4H-silicon carbide, P63mc symmetry prior to optimization
functional: HSE06@PBE
computed band gap: 3.19 eV
lab value: band gap = 3.26 eV (4H polytype)

hafnium silicate (Cmmm), under an applied pressure of 4.5 GPa
functional: PBE0@PBE
computed band gap: 4.53 eV
lab value: HfSiO4 (amorphous) at ambient pressure: band gap = 6.0 eV

Ga4MgCdO8 (F-43m), -1% (001) biaxial strain
functional: HSE06@PBE
computed band gap: 3.90 eV

MoHfTe4 (Pmn21)
functional: LDA
computed band gap: 0.00 eV

TiHfPb2O6 (P4/mmm)
functional: LDA
computed band gap: 1.58 eV

SnAg2Au3 (C2/m)
functional: r2SCAN
computed band gap: 0.00 eV

CaMnAsBi (I-4m2), constrained to the BaMnAsBi lattice
functional: r2SCAN
computed band gap: 0.00 eV

SnGeSi10 (Cm), -1% biaxial strain in the (100) plane
functional: HSE06@PBE
computed band gap: 1.01 eV